Within HSE06, rhombohedral La1 Y4 (space group R-3m) is found to have a density of states within about 0.2 eV of the Fermi energy of 1.342 states/eV per atom, a G_H of 15.54 GPa, a polycrystalline Young's modulus (Hill) of 40.52 GPa, an elastic stiffness coefficient c11 of 59.88 GPa, an elastic stiffness coefficient c12 of 25.10 GPa and an elastic stiffness coefficient c13 of 17.86 GPa. tetragonal Pd1 Ru1 Si2 (space group P4mm) was studied in PBEsol, where its average volume per atom equals 13.5 Å³ per atom. Measurements on unstrained SnS (Pnma) find an electron mass of 0.45 m_e (density-of-states, approximate). SnS (space group P21/m) (+1% biaxial strain in the (001) plane) was studied in rev-vdW-DF2, where its CBM effective mass equals 0.21 m₀. Within WC, tetragonal Sn1 Zr2 (space group P4/nmm) is found to have a density of states within about 0.2 eV of the Fermi energy of 0.791 states/eV per atom. Within r2SCAN, Ti2Mo2Ru (space group I4/mmm) (-1.2% uniaxial strain along [100]) is found to have a density of states within about 0.2 eV of the Fermi energy of 0.475 states/eV per atom, an E(ε) − E(0) of 2.935 meV per atom and a uniaxial stress (tension positive) of -4.626 GPa. InGa3BAs5 (space group R3m) (at 4 GPa) was studied in r2SCAN, where its ΔV/V_0 equals -4.755 %. hexagonal Co1 N1 (space group P-6m2) was studied in HSE06, where its calculated band gap equals 0.00 eV. Within r2SCAN+D3(BJ), monoclinic Nb2 Pd1 Se6 (space group C2/m) (under biaxial strain of +1.5% in the (100) plane, other dimensions fixed) is found to have a mean distance to the closest neighbouring atom of 2.553 Å, a smallest first-neighbour distance of niobium of 2.584 Å and a longest Nb bond length in the first coordination shell of 2.650 Å. Within mTASK, monoclinic Au5 Cr1 (space group C2/m) is found to have a net magnetization of 0.00 μ_B/atom. Experimentally, unstrained MnAl (τ, P4/mmm) has an ordered moment of 1.94 μB (for Mn). MnAl (space group Pm-3m) (+1.6% biaxial strain in the (001) plane) was studied in LDA, where its density of states within about 0.2 eV of the Fermi energy equals 0.993 states/eV per atom, its average v_F equals 2.910 10⁵ m/s, its spin polarization near the Fermi level equals -80.49 %, its maximum site-projected spin moment equals 1.678 μB, its E(ε) − E(0) equals -0.413 meV per atom and its direction-averaged in-plane stress σ_ip (positive for tension) equals 0.617 GPa. When O2 Ta1 (P42/mnm) is measured, the band gap is 0.3 eV (film, spectroscopic ellipsometry). tetragonal O2 Ta1 (space group I41/a) was studied in HSE06, where its calculated band gap equals 1.38 eV. triclinic C16H11IO (space group P1) was studied in rVV10 (remark: doubtful), where its CBM effective mass equals 5.52 m₀. cubic Cu2 Ga1 Mn1 (space group Fm-3m) (initial space group: Fm-3m) was studied in PBEsol, where its elastic stiffness coefficient c12 equals 137.3 GPa, its elastic stiffness coefficient c44 equals 103.3 GPa, its maximum site-projected spin moment equals 3.421 μB and its Voigt-Reuss-Hill Poisson ratio ν_VRH equals 0.384. Within PBEsol+DMFT, rhombohedral Co7 Fe1 Sn1 Ta3 (space group R3m) (at a pressure of 12 GPa) is found to have a largest local d moment surviving at long times in the paramagnet of 0.742 μB, a largest unscreened (instantaneous) d-shell local moment of 1.891 μB and a quasiparticle mass enhancement 1/Z of 1.474. tetragonal N2 Sr1 Zr1 (space group I-42d) (at a pressure of 3 GPa) was studied in optB88-vdW, where its calculated band gap equals 2.29 eV. Ti6CoS2 (space group P-62m) was studied in r2SCAN, where its average volume per atom equals 14.4 Å³ per atom.